Relaxed structures from a DFT study of Rh on As's site in As2Se3 (C2/m)

They can include metastable forms and reference structures, such as a clean host or a free molecule. Learned potentials proposed many of the starting structures, and made any amorphous part.

A periodic cell (39 As, 1 Rh and 60 Se atoms, charge -2), relaxed in r2SCAN+rVV10:
100
Lattice="-13.6814 0 -0.0324 -6.0329 9.333 -9.487 -6.0329 -9.333 -9.487" pbc="T T T"
Se -13.85 0.011 -18.707
As -16.132 -0.11 -17.51
Se -11.772 -1.864 -16.245
Se -18.689 0.014 -16.223
Se -11.835 1.85 -16.183
Se -15.284 -1.867 -15.953
Se -22.241 -0.016 -15.844
Se -15.426 1.828 -15.7
As -10.781 -3.73 -14.842
As -10.776 -0.005 -14.836
As -17.67 1.883 -14.831
As -10.865 3.743 -14.832
As -18.145 -1.838 -14.652
As -20.567 -1.894 -13.83
As -20.941 1.924 -13.753
As -14.139 -3.745 -13.6
As -14.17 0.003 -13.587
As -14.137 3.734 -13.637
Se -9.528 -5.564 -12.754
Se -9.425 1.745 -12.658
Se -16.355 3.729 -12.66
Se -9.532 5.61 -12.697
Se -16.359 -3.729 -12.637
Se -16.393 -0.01 -12.598
Se -9.613 -1.783 -12.432
Se -19.939 -3.729 -12.282
Se -13.123 1.833 -12.253
Se -19.947 3.745 -12.322
Se -13.106 5.593 -12.267
Se -13.094 -5.584 -12.247
Se -13.165 -1.86 -12.177
Se -20.177 -0.003 -12.208
As -8.822 -3.572 -10.964
Rh -8.7 0.015 -10.99
As -15.569 -5.595 -10.798
As -15.534 -1.865 -10.813
As -15.575 1.856 -10.793
As -8.743 3.744 -10.782
As -15.538 5.612 -10.802
As -8.731 7.477 -10.796
As -8.71 -7.424 -10.702
Se -11.063 3.657 -9.858
Se -11.041 -7.387 -9.797
Se -17.893 -5.609 -9.832
Se -17.931 -1.888 -9.785
Se -10.918 0.008 -9.817
Se -17.906 1.865 -9.824
Se -17.883 5.6 -9.835
Se -11.084 -3.721 -9.736
Se -11.024 7.475 -9.741
Se -7.927 -1.74 -9.371
Se -7.898 1.788 -9.35
Se -14.679 -7.458 -9.153
Se -14.697 -3.732 -9.153
Se -14.692 0.002 -9.158
Se -14.682 3.733 -9.159
Se -7.815 5.561 -9.208
Se -14.659 7.467 -9.191
Se -7.83 -5.657 -9.124
As -10.196 1.886 -8.283
As -17.004 -7.482 -8.195
As -10.156 -5.595 -8.236
As -17.043 -3.696 -8.22
As -10.161 -1.832 -8.198
As -17.037 0.002 -8.177
As -17.01 3.746 -8.202
As -17.033 7.466 -8.179
As -10.075 5.726 -8.011
Se -12.632 -5.592 -6.717
Se -5.814 -3.73 -6.705
Se -12.627 -1.846 -6.738
Se -5.796 0.005 -6.698
Se -12.616 1.892 -6.732
Se -5.792 3.739 -6.688
Se -12.657 5.612 -6.696
Se -16.245 -1.865 -6.351
Se -16.218 5.607 -6.363
Se -16.255 -5.625 -6.254
Se -9.361 0.014 -6.273
Se -16.231 1.869 -6.334
Se -9.345 -3.734 -6.243
Se -9.342 3.783 -6.242
As -11.6 -3.72 -5.375
As -11.604 0.02 -5.38
As -4.78 -1.856 -5.321
As -4.767 1.885 -5.316
As -11.588 3.744 -5.343
As -14.935 -3.715 -4.162
As -8.099 -1.866 -4.161
As -14.927 3.739 -4.175
As -14.917 0.019 -4.137
As -8.07 1.868 -4.133
Se -3.476 -0.004 -3.193
Se -10.298 1.875 -3.18
Se -10.307 -1.859 -3.148
Se -13.906 -1.858 -2.791
Se -7.058 0.003 -2.768
Se -13.901 1.892 -2.799
As -9.491 -0.014 -1.311
Se -11.84 0.01 -0.344

A periodic cell (19 As, 1 Rh and 30 Se atoms, charge -2), relaxed in r2SCAN+rVV10 with forces of up to 0.17 eV/Å left:
50
Lattice="-0.8078 0 9.4708 6.8407 -9.333 0.0162 6.8407 9.333 0.0162" pbc="T T T"
Se 5.166 -5.645 0.191
Se 5.211 -1.933 0.251
Se 11.844 -0.122 0.251
Se 5.045 1.781 0.325
Se 5.001 5.534 0.339
As 2.893 -1.837 1.231
As 9.503 -0.078 1.229
As 2.756 1.712 1.159
As 9.541 -3.862 1.294
As 9.416 3.62 1.453
Se 6.957 -7.523 2.594
Se 7.157 3.49 2.581
Se 6.97 -3.887 2.686
Se 7.045 -0.171 2.728
Se 7.126 7.522 2.779
Se 3.49 0.022 3.124
Se 3.393 3.577 3.086
Se 10.211 -2.04 3.182
Se 10.304 1.732 3.302
Se 3.525 -3.718 3.413
As 7.969 -5.756 3.973
As 1.218 0.06 3.99
As 8.011 1.77 4.018
As 7.979 -2.015 4.067
As 8.136 5.841 4.356
As 4.572 -5.278 5.166
As 11.668 0.015 5.386
As 4.776 5.57 5.367
As 5.362 1.948 5.513
As 4.217 -1.471 5.993
Se 1.87 -2.068 6.198
Se 9.397 -3.896 6.282
Se 9.425 -0.079 6.266
Se 3.101 1.559 6.35
Se 9.365 3.685 6.343
Se 5.57 -3.519 6.62
Se 5.763 -7.576 6.727
Se 5.947 3.92 6.837
Se 5.63 7.397 6.797
Se 6.182 0.27 7.032
Rh 3.939 -0.131 8.031
As 10.101 -1.915 8.07
As 10.34 1.856 8.114
As 3.438 3.628 8.201
As 3.392 -3.895 8.288
Se 1.522 -0.269 8.902
Se 7.926 -5.711 9.007
Se 7.782 -1.911 9.16
Se 7.896 1.879 9.266
Se 7.864 5.463 9.34

A periodic cell (39 As, 1 Rh and 60 Se atoms, charge -2), relaxed in r2SCAN+rVV10:
100
Lattice="-13.6814 0 -0.0324 -6.0329 9.333 -9.487 -6.0329 -9.333 -9.487" pbc="T T T"
Se -13.841 0.002 -18.714
As -16.123 0.112 -17.515
Se -11.78 1.867 -16.256
Se -11.84 -1.848 -16.19
Se -18.677 -0.016 -16.235
Se -15.288 1.861 -15.959
Se -22.259 0.016 -15.862
Se -15.433 -1.836 -15.71
As -10.857 -3.733 -14.834
As -17.667 -1.879 -14.837
As -10.788 0.006 -14.849
As -10.791 3.733 -14.847
As -18.152 1.836 -14.657
As -20.562 1.887 -13.827
As -20.924 -1.92 -13.74
As -14.13 -3.743 -13.622
As -14.162 -0.014 -13.584
As -14.145 3.739 -13.597
Se -9.519 5.578 -12.751
Se -9.518 -5.606 -12.707
Se -16.344 -3.734 -12.657
Se -9.409 -1.737 -12.671
Se -16.38 0.007 -12.603
Se -16.355 3.727 -12.634
Se -9.629 1.769 -12.436
Se -13.099 -5.604 -12.255
Se -19.942 -3.744 -12.305
Se -19.943 3.727 -12.285
Se -13.1 5.576 -12.252
Se -13.118 -1.841 -12.247
Se -20.174 0.001 -12.193
Se -13.169 1.85 -12.172
Rh -8.7 -0.016 -10.985
As -8.829 3.556 -10.968
As -8.722 -7.485 -10.794
As -15.536 -5.623 -10.796
As -8.739 -3.746 -10.772
As -15.573 -1.861 -10.798
As -15.533 1.863 -10.823
As -15.57 5.586 -10.799
As -8.71 7.409 -10.696
Se -11.061 -3.651 -9.856
Se -17.888 -5.599 -9.84
Se -17.909 -1.866 -9.837
Se -10.919 -0.011 -9.815
Se -17.936 1.894 -9.79
Se -17.895 5.604 -9.839
Se -11.047 7.375 -9.794
Se -11.016 -7.484 -9.749
Se -11.081 3.72 -9.735
Se -7.934 1.734 -9.361
Se -7.896 -1.782 -9.34
Se -14.658 -7.465 -9.183
Se -7.817 -5.552 -9.207
Se -14.689 -3.728 -9.155
Se -14.694 0.001 -9.167
Se -14.697 3.725 -9.161
Se -14.682 7.454 -9.151
Se -7.825 5.666 -9.129
As -10.201 -1.882 -8.279
As -17.041 -7.466 -8.184
As -17.017 -3.739 -8.204
As -17.044 0.006 -8.192
As -10.171 1.835 -8.199
As -17.045 3.696 -8.222
As -10.153 5.599 -8.236
As -17.008 7.48 -8.196
As -10.08 -5.728 -8.021
Se -12.627 -1.897 -6.751
Se -12.664 -5.624 -6.709
Se -5.8 -3.733 -6.701
Se -5.8 0.007 -6.712
Se -12.635 1.848 -6.742
Se -5.813 3.742 -6.711
Se -12.617 5.591 -6.727
Se -16.236 -5.604 -6.37
Se -16.253 1.867 -6.369
Se -16.245 -1.86 -6.349
Se -9.375 -0.016 -6.274
Se -16.26 5.628 -6.262
Se -9.362 -3.782 -6.248
Se -9.354 3.726 -6.248
As -11.608 -3.748 -5.366
As -11.615 -0.021 -5.399
As -11.595 3.72 -5.381
As -4.774 -1.87 -5.337
As -4.777 1.865 -5.331
As -14.928 -3.746 -4.177
As -14.928 3.717 -4.155
As -8.068 -1.872 -4.121
As -14.909 -0.018 -4.134
As -8.088 1.862 -4.149
Se -10.291 -1.871 -3.168
Se -3.464 0.012 -3.201
Se -10.293 1.856 -3.138
Se -13.913 -1.895 -2.795
Se -7.057 -0.004 -2.756
Se -13.905 1.859 -2.784
As -9.492 0.006 -1.312
Se -11.844 -0.012 -0.349

A periodic cell (19 As, 1 Rh and 30 Se atoms, charge -2), relaxed in r2SCAN+rVV10 with forces of up to 0.10 eV/Å left:
50
Lattice="-0.8078 0 9.4708 6.8407 -9.333 0.0162 6.8407 9.333 0.0162" pbc="T T T"
Se 4.801 1.8 0.145
Se 11.823 0.117 0.236
Se 5.087 5.588 0.169
Se 4.893 -5.546 0.277
As 9.467 0.046 1.169
As 9.575 -3.569 1.317
As 2.575 1.855 1.255
As 9.457 3.769 1.293
As 2.575 -1.714 1.362
Se 7.089 7.438 2.624
Se 7.158 -3.678 2.678
Se 7.066 -0.026 2.724
Se 6.95 3.725 2.761
Se 7.083 -7.3 2.989
Se 10.415 -1.824 3.102
Se 10.201 1.912 3.095
Se 3.376 -3.74 3.159
Se 3.435 0.082 3.155
Se 3.568 3.683 3.362
As 7.962 5.692 4.022
As 8.181 -1.788 4.056
As 7.999 1.891 4.069
As 8.09 -5.442 4.216
As 1.339 0.259 4.34
As 4.654 4.96 5.143
As 4.633 -5.603 5.332
As 5.169 -1.984 5.376
As 11.916 0.023 5.489
Se 9.591 -0.002 6.115
As 4.568 1.134 6.101
Se 9.475 -3.712 6.244
Se 2.787 -1.62 6.272
Se 2.027 1.868 6.319
Se 9.258 3.782 6.261
Se 5.808 -3.901 6.689
Se 6.476 -0.485 6.684
Se 5.636 3.271 6.734
Se 5.612 -7.3 6.881
Se 5.885 7.611 6.872
Rh 3.128 0.238 7.857
As 10.427 -1.792 8.05
As 10.057 1.972 8.07
As 3.256 -3.492 8.172
As 3.235 3.806 8.221
Se 7.806 5.739 9.104
Se 7.769 -5.526 9.181
Se 7.858 -1.939 9.184
Se 7.687 1.866 9.168
Se 0.897 0.1 9.282
Se 4.113 -1.515 9.465

A periodic cell (19 As, 1 Rh and 30 Se atoms, charge +3, net moment 1 μB), relaxed in HSE06 with forces of up to 0.10 eV/Å left:
50
Lattice="-0.8078 0 9.4708 6.8407 -9.333 0.0162 6.8407 9.333 0.0162" pbc="T T T"
Se 5.147 -1.164 0.163
Se 5.153 1.147 0.159
Se 5.001 -5.535 0.326
Se 5.003 5.537 0.337
Se 11.898 -0.001 0.443
As 2.61 -1.791 1.327
As 2.594 1.817 1.315
As 9.515 -3.648 1.381
As 9.509 3.652 1.369
As 9.588 0.001 1.455
Se 7.298 -7.399 2.601
Se 7.305 7.405 2.624
Se 7.078 -3.644 2.665
Se 7.081 3.643 2.663
Se 7.094 -0.002 2.793
Se 3.448 0 3.107
Se 3.458 -3.802 3.304
Se 10.265 -1.862 3.265
Se 10.264 1.853 3.267
Se 3.45 3.797 3.303
As 8.034 -5.563 4.034
As 8.043 5.551 4.038
As 8.016 -1.876 4.099
As 8.017 1.871 4.099
As 1.447 -0.017 4.355
As 4.71 -1.973 5.142
As 4.718 1.972 5.157
As 4.849 -5.601 5.429
As 4.858 5.599 5.44
As 11.76 -0.001 5.528
Se 2.485 -1.746 6.149
Se 2.493 1.746 6.155
Se 9.523 -0.004 6.45
Se 9.458 -3.779 6.468
Se 9.451 3.766 6.459
Se 5.751 -3.676 6.613
Se 5.346 -0.003 6.614
Se 5.763 3.679 6.625
Se 5.851 -7.451 6.824
Se 5.854 7.45 6.829
Rh 3.207 -0.003 7.787
As 3.203 -3.973 8.206
As 3.214 3.964 8.212
As 10.247 -1.783 8.289
As 10.247 1.775 8.283
Se 7.817 -5.51 9.219
Se 1.062 0.001 9.195
Se 7.813 5.5 9.224
Se 7.942 -1.84 9.255
Se 7.942 1.833 9.254

A periodic cell (19 As, 1 Rh and 30 Se atoms), relaxed in HSE06:
50
Lattice="-0.8078 0 9.4708 6.8407 -9.333 0.0162 6.8407 9.333 0.0162" pbc="T T T"
Se 4.973 -1.74 0.164
Se 4.974 1.74 0.163
Se 5.014 -5.57 0.331
Se 11.845 0.001 0.342
Se 5.016 5.57 0.328
As 9.573 -3.74 1.311
As 2.745 -1.829 1.291
As 9.582 0.003 1.345
As 2.746 1.831 1.291
As 9.571 3.744 1.313
Se 7.09 -7.471 2.749
Se 7.057 -3.757 2.735
Se 7.06 -0.001 2.735
Se 7.053 3.754 2.733
Se 7.088 7.471 2.748
Se 10.254 -1.871 3.247
Se 3.449 -0.002 3.232
Se 10.252 1.869 3.244
Se 3.471 -3.748 3.289
Se 3.474 3.743 3.294
As 8.065 -5.622 4.097
As 8.013 -1.885 4.062
As 1.21 -0.001 4.066
As 8.01 1.883 4.061
As 8.062 5.62 4.093
As 4.797 -1.925 5.311
As 4.796 1.923 5.307
As 4.783 -5.615 5.402
As 4.779 5.613 5.397
As 11.635 -0.001 5.455
Se 9.417 -3.721 6.342
Se 9.419 3.72 6.342
Se 2.642 -1.775 6.387
Se 9.431 0 6.391
Se 2.641 1.773 6.387
Se 5.781 -3.735 6.708
Se 5.779 3.733 6.703
Se 5.766 -7.473 6.767
Se 5.524 -0.002 6.772
Se 5.765 7.471 6.764
Rh 3.388 -0.001 8.001
As 3.368 -3.728 8.18
As 10.193 -1.875 8.187
As 10.192 1.873 8.187
As 3.368 3.726 8.178
Se 7.914 -5.626 9.197
Se 7.909 -1.889 9.229
Se 1.203 0 9.196
Se 7.908 1.882 9.228
Se 7.913 5.623 9.196

A periodic cell (19 As, 1 Rh and 30 Se atoms, charge -2), relaxed in HSE06:
50
Lattice="-0.8078 0 9.4708 6.8407 -9.333 0.0162 6.8407 9.333 0.0162" pbc="T T T"
Se 4.996 -1.754 0.052
Se 5.007 1.752 0.112
Se 11.837 0.007 0.289
Se 5.009 5.52 0.298
Se 5.004 -5.713 0.395
As 2.759 1.846 1.188
As 2.805 -1.851 1.312
As 9.567 3.736 1.262
As 9.674 -3.572 1.474
As 9.619 -0.125 1.54
Se 7.073 -0.035 2.82
Se 7.074 3.742 2.841
Se 7.246 7.486 2.754
Se 7.181 -7.494 2.859
Se 7.043 -3.784 2.887
Se 10.499 -1.887 3.03
Se 3.569 -3.787 3.203
Se 3.63 -0.029 3.167
Se 10.272 1.786 3.34
Se 3.543 3.73 3.39
As 1.43 -0.031 4.074
As 8.223 5.629 4.118
As 8.132 -5.64 4.219
As 8.04 1.894 4.155
As 7.563 -1.883 4.363
As 5.161 -1.918 5.168
As 4.807 1.968 5.224
As 4.733 -5.621 5.345
As 4.679 5.611 5.411
As 11.478 -0.007 5.466
Se 9.358 3.731 6.238
Se 2.667 1.733 6.279
Se 9.323 -3.746 6.37
Se 9.292 -0.046 6.453
Se 2.408 -1.807 6.559
Se 5.781 3.775 6.638
Se 5.724 -7.499 6.682
Se 5.788 -3.765 6.675
Se 5.547 -0.031 6.729
Se 5.661 7.485 6.785
Rh 3.39 -0.002 7.942
As 3.252 -3.571 7.984
As 10.129 -1.827 8.176
As 3.314 3.74 8.198
As 10.149 1.896 8.327
Se 7.891 -5.771 9.118
Se 1.241 -0.013 9.186
Se 7.869 1.929 9.219
Se 7.868 -1.92 9.33
Se 7.896 5.591 9.255

A periodic cell (19 As, 1 Rh and 30 Se atoms, charge +4), relaxed in HSE06 with forces of up to 0.12 eV/Å left:
50
Lattice="-0.8078 0 9.4708 6.8407 -9.333 0.0162 6.8407 9.333 0.0162" pbc="T T T"
Se 5.114 -1.168 0.197
Se 5.115 1.125 0.206
Se 5.007 -5.544 0.331
Se 5.008 5.545 0.339
Se 11.902 -0.002 0.427
As 2.615 -1.825 1.345
As 2.591 1.85 1.334
As 9.53 -3.625 1.386
As 9.573 -0.001 1.413
As 9.527 3.623 1.379
Se 7.292 -7.375 2.562
Se 7.07 -3.627 2.644
Se 7.074 3.628 2.644
Se 7.316 7.385 2.595
Se 7.093 -0.002 2.775
Se 3.416 0.003 3.088
Se 10.259 -1.878 3.238
Se 10.261 1.872 3.238
Se 3.42 -3.799 3.29
Se 3.406 3.8 3.294
As 7.982 -5.541 4.011
As 7.999 5.526 4.018
As 8.006 -1.87 4.085
As 8.008 1.866 4.084
As 1.461 -0.018 4.414
As 4.739 -1.952 5.152
As 4.743 1.957 5.169
As 4.871 -5.602 5.451
As 11.785 0.001 5.542
As 4.878 5.6 5.456
Se 2.5 -1.735 6.151
Se 2.507 1.731 6.163
Se 9.536 -0.003 6.437
Se 9.459 3.769 6.444
Se 9.466 -3.78 6.452
Se 5.752 -3.656 6.632
Se 5.369 -0.002 6.634
Se 5.763 3.665 6.645
Se 5.862 -7.449 6.847
Se 5.863 7.449 6.848
Rh 3.217 -0.008 7.809
As 3.202 -3.988 8.208
As 3.209 3.978 8.21
As 10.253 -1.78 8.276
As 10.252 1.77 8.271
Se 7.823 -5.526 9.224
Se 7.934 -1.837 9.241
Se 1.091 -0.001 9.222
Se 7.934 1.829 9.238
Se 7.825 5.528 9.238

A periodic cell (19 As, 1 Rh and 30 Se atoms, charge +3, net moment 1 μB), relaxed in DD-RSH-CAM with forces of up to 0.14 eV/Å left:
50
Lattice="-0.8078 0 9.4708 6.8407 -9.333 0.0162 6.8407 9.333 0.0162" pbc="T T T"
Se 5.033 -1.19 0.219
Se 5.036 1.172 0.219
Se 5.027 -5.516 0.319
Se 5.026 5.517 0.324
Se 11.956 -0.002 0.439
As 2.613 -1.775 1.316
As 2.603 1.78 1.316
As 9.556 -3.686 1.368
As 9.621 0 1.43
As 9.555 3.684 1.361
Se 7.202 -7.427 2.641
Se 7.078 -3.684 2.661
Se 7.115 -0.001 2.743
Se 7.081 3.681 2.659
Se 7.201 7.424 2.654
Se 3.349 0 3.119
Se 3.437 -3.762 3.272
Se 10.265 -1.884 3.302
Se 10.266 1.88 3.299
Se 3.431 3.76 3.273
As 8.022 -5.58 4.062
As 7.996 -1.881 4.082
As 7.998 1.878 4.081
As 8.029 5.571 4.064
As 1.237 -0.012 4.212
As 4.72 -1.954 5.2
As 4.727 1.954 5.214
As 4.897 -5.606 5.424
As 4.897 5.603 5.428
As 11.773 -0.001 5.508
Se 2.499 -1.786 6.189
Se 2.505 1.788 6.199
Se 9.487 -3.766 6.456
Se 9.552 -0.002 6.45
Se 9.487 3.759 6.451
Se 5.789 -3.679 6.643
Se 5.342 -0.002 6.688
Se 5.793 3.682 6.654
Se 5.89 -7.446 6.801
Se 5.89 7.443 6.801
Rh 3.159 -0.003 7.799
As 3.251 -3.924 8.146
As 3.25 3.917 8.148
As 10.29 -1.795 8.291
As 10.291 1.787 8.287
Se 7.847 -5.515 9.2
Se 1.019 0 9.183
Se 7.85 5.512 9.2
Se 7.97 -1.826 9.253
Se 7.97 1.82 9.251

A periodic cell (19 As, 1 Rh and 30 Se atoms), relaxed in DD-RSH-CAM with forces of up to 0.12 eV/Å left:
50
Lattice="-0.8078 0 9.4708 6.8407 -9.333 0.0162 6.8407 9.333 0.0162" pbc="T T T"
Se 4.983 -1.739 0.162
Se 4.984 1.739 0.162
Se 5.02 -5.57 0.327
Se 11.851 0.001 0.339
Se 5.022 5.57 0.325
As 9.569 -3.741 1.312
As 2.744 -1.829 1.293
As 9.578 0.003 1.348
As 2.746 1.831 1.293
As 9.567 3.745 1.313
Se 7.096 -7.471 2.748
Se 7.06 -3.757 2.732
Se 7.065 -0.001 2.734
Se 7.056 3.755 2.73
Se 7.094 7.471 2.746
Se 3.458 -0.002 3.238
Se 3.48 -3.745 3.292
Se 10.262 -1.873 3.253
Se 10.26 1.871 3.251
Se 3.484 3.74 3.298
As 8.067 -5.623 4.107
As 8.013 -1.886 4.073
As 1.213 -0.001 4.076
As 8.011 1.884 4.071
As 8.065 5.62 4.103
As 4.79 -1.919 5.307
As 4.789 1.918 5.304
As 4.779 -5.614 5.391
As 11.634 -0.001 5.444
As 4.775 5.612 5.386
Se 9.408 -3.723 6.338
Se 9.411 3.722 6.339
Se 2.628 -1.776 6.384
Se 9.427 0 6.385
Se 2.627 1.773 6.384
Se 5.775 -3.734 6.71
Se 5.773 3.732 6.705
Se 5.761 -7.471 6.768
Se 5.529 -0.002 6.774
Se 5.76 7.47 6.765
Rh 3.388 -0.001 7.999
As 3.373 -3.725 8.175
As 10.198 -1.874 8.185
As 10.198 1.872 8.185
As 3.373 3.723 8.173
Se 7.909 -5.629 9.198
Se 7.904 -1.887 9.232
Se 1.197 -0.001 9.194
Se 7.903 1.881 9.231
Se 7.908 5.625 9.197

A periodic cell (19 As, 1 Rh and 30 Se atoms, charge -2), relaxed in DD-RSH-CAM with forces of up to 0.13 eV/Å left:
50
Lattice="-0.8078 0 9.4708 6.8407 -9.333 0.0162 6.8407 9.333 0.0162" pbc="T T T"
Se 5.004 -1.757 0.064
Se 5.022 1.754 0.108
Se 11.845 0.001 0.285
Se 5.018 5.535 0.292
Se 5.007 -5.71 0.378
As 2.764 1.829 1.196
As 2.8 -1.846 1.304
As 9.563 3.739 1.268
As 9.67 -3.584 1.481
As 9.61 -0.119 1.527
Se 7.193 -7.489 2.849
Se 7.1 -0.034 2.816
Se 7.08 3.743 2.827
Se 7.256 7.49 2.759
Se 7.068 -3.786 2.878
Se 10.503 -1.889 3.044
Se 3.575 -3.773 3.2
Se 3.638 -0.034 3.17
Se 10.276 1.803 3.331
Se 3.549 3.725 3.375
As 1.436 -0.026 4.097
As 8.225 5.633 4.134
As 8.137 -5.641 4.228
As 8.043 1.905 4.164
As 7.585 -1.884 4.365
As 5.166 -1.904 5.173
As 4.801 1.954 5.233
As 4.722 -5.625 5.335
As 11.461 -0.005 5.446
As 4.662 5.609 5.386
Se 9.347 3.735 6.248
Se 2.659 1.738 6.297
Se 9.305 -3.745 6.362
Se 9.273 -0.045 6.439
Se 2.415 -1.809 6.545
Se 5.764 3.766 6.645
Se 5.702 -7.492 6.688
Se 5.768 -3.767 6.68
Se 5.55 -0.031 6.747
Se 5.647 7.481 6.763
As 3.26 -3.578 7.994
Rh 3.387 -0.012 7.958
As 10.143 -1.836 8.182
As 3.316 3.739 8.196
As 10.147 1.879 8.308
Se 7.89 -5.759 9.138
Se 1.225 -0.016 9.176
Se 7.862 1.912 9.23
Se 7.876 -1.913 9.336
Se 7.888 5.596 9.251

A periodic cell (19 As, 1 Rh and 30 Se atoms, charge +4), relaxed in DD-RSH-CAM with forces of up to 0.15 eV/Å left:
50
Lattice="-0.8078 0 9.4708 6.8407 -9.333 0.0162 6.8407 9.333 0.0162" pbc="T T T"
Se 5.086 -1.177 0.202
Se 5.09 1.138 0.21
Se 5.015 -5.529 0.304
Se 5.014 5.529 0.311
Se 11.931 -0.001 0.427
As 2.621 -1.822 1.344
As 2.602 1.837 1.334
As 9.536 -3.644 1.377
As 9.584 -0.001 1.41
As 9.532 3.641 1.371
Se 7.297 -7.404 2.605
Se 7.082 -3.65 2.638
Se 7.085 3.648 2.638
Se 7.308 7.409 2.629
Se 7.101 -0.001 2.746
Se 3.402 0.003 3.086
Se 3.431 -3.794 3.289
Se 10.258 -1.885 3.257
Se 10.258 1.88 3.256
Se 3.417 3.791 3.293
As 7.999 -5.544 4.04
As 8.015 5.532 4.045
As 7.997 -1.869 4.082
As 7.998 1.864 4.082
As 1.405 -0.02 4.367
As 4.731 -1.946 5.167
As 4.738 1.952 5.187
As 4.878 -5.604 5.437
As 4.884 5.604 5.443
As 11.787 0.001 5.528
Se 2.488 -1.74 6.155
Se 2.496 1.744 6.169
Se 9.465 -3.766 6.445
Se 9.54 -0.004 6.429
Se 9.459 3.757 6.437
Se 5.747 -3.664 6.651
Se 5.359 -0.003 6.665
Se 5.756 3.674 6.668
Se 5.867 -7.447 6.843
Se 5.869 7.448 6.844
Rh 3.185 -0.003 7.808
As 3.21 -3.962 8.172
As 3.215 3.951 8.174
As 10.275 -1.782 8.274
As 10.274 1.774 8.271
Se 7.816 -5.516 9.228
Se 7.944 -1.834 9.246
Se 1.064 -0.003 9.238
Se 7.944 1.825 9.242
Se 7.822 5.519 9.238

A periodic cell (20 As and 30 Se atoms), relaxed in HSE06:
50
Lattice="-0.8078 0 9.4708 6.8407 -9.333 0.0162 6.8407 9.333 0.0162" pbc="T T T"
Se 5 -5.575 0.296
Se 4.994 -1.848 0.262
Se 11.843 0.001 0.322
Se 4.997 1.848 0.261
Se 4.999 5.578 0.299
As 9.565 -3.74 1.334
As 2.693 -1.867 1.321
As 9.563 0 1.32
As 2.687 1.867 1.32
As 9.561 3.741 1.336
Se 7.14 -7.463 2.742
Se 7.108 -3.726 2.744
Se 7.095 0 2.726
Se 7.114 3.73 2.744
Se 7.136 7.465 2.753
Se 3.477 -3.745 3.184
Se 10.295 -1.856 3.204
Se 3.481 0.002 3.198
Se 10.294 1.855 3.207
Se 3.473 3.747 3.185
As 8.1 -5.582 4.082
As 8.068 -1.859 4.069
As 1.272 0.001 4.079
As 8.064 1.862 4.067
As 8.107 5.593 4.09
As 4.826 -5.611 5.421
As 4.797 -1.865 5.43
As 11.671 -0.002 5.434
As 4.803 1.864 5.435
As 4.827 5.608 5.421
Se 9.441 -3.714 6.298
Se 2.566 -1.881 6.257
Se 9.453 0 6.327
Se 2.57 1.882 6.261
Se 9.441 3.715 6.298
Se 5.808 -7.47 6.748
Se 5.809 7.466 6.749
Se 5.762 -3.738 6.771
Se 5.762 -0.003 6.779
Se 5.764 3.739 6.775
As 3.327 -3.742 8.174
As 10.171 -1.863 8.179
As 3.309 0.001 8.175
As 10.175 1.856 8.187
As 3.327 3.729 8.18
Se 7.871 -5.607 9.22
Se 7.9 -1.866 9.186
Se 1.015 0 9.226
Se 7.899 1.863 9.188
Se 7.873 5.604 9.223

A periodic cell (19 As, 1 Rh and 30 Se atoms, charge +3, net moment 1 μB), relaxed in DD-RSH-CAM:
50
Lattice="-0.8078 0 9.4708 6.8407 -9.333 0.0162 6.8407 9.333 0.0162" pbc="T T T"
Se 5.147 -1.169 0.163
Se 5.152 1.152 0.159
Se 5.008 -5.524 0.318
Se 5.009 5.527 0.331
Se 11.923 -0.002 0.449
As 2.609 -1.796 1.323
As 2.591 1.822 1.308
As 9.515 -3.64 1.382
As 9.595 0.001 1.448
As 9.508 3.644 1.37
Se 7.289 -7.404 2.595
Se 7.296 7.408 2.618
Se 7.076 -3.647 2.659
Se 7.08 3.647 2.656
Se 7.095 -0.002 2.793
Se 3.434 0 3.106
Se 3.456 -3.802 3.307
Se 10.265 -1.86 3.281
Se 10.264 1.85 3.284
Se 3.445 3.796 3.306
As 8.021 -5.567 4.041
As 8.031 5.556 4.045
As 8.005 -1.877 4.105
As 8.007 1.873 4.104
As 1.449 -0.017 4.379
As 4.707 -1.959 5.136
As 4.717 1.957 5.151
As 4.856 -5.597 5.426
As 4.864 5.595 5.435
As 11.768 -0.001 5.524
Se 2.482 -1.754 6.156
Se 2.491 1.754 6.163
Se 9.527 -0.005 6.446
Se 9.457 -3.77 6.467
Se 9.45 3.756 6.458
Se 5.747 -3.663 6.614
Se 5.358 -0.003 6.624
Se 5.758 3.666 6.626
Se 5.854 -7.451 6.823
Se 5.857 7.448 6.827
Rh 3.204 -0.003 7.785
As 3.215 -3.96 8.194
As 3.226 3.952 8.202
As 10.257 -1.787 8.29
As 10.258 1.779 8.285
Se 7.821 -5.502 9.218
Se 7.931 -1.831 9.25
Se 1.055 0 9.2
Se 7.931 1.824 9.248
Se 7.818 5.491 9.223
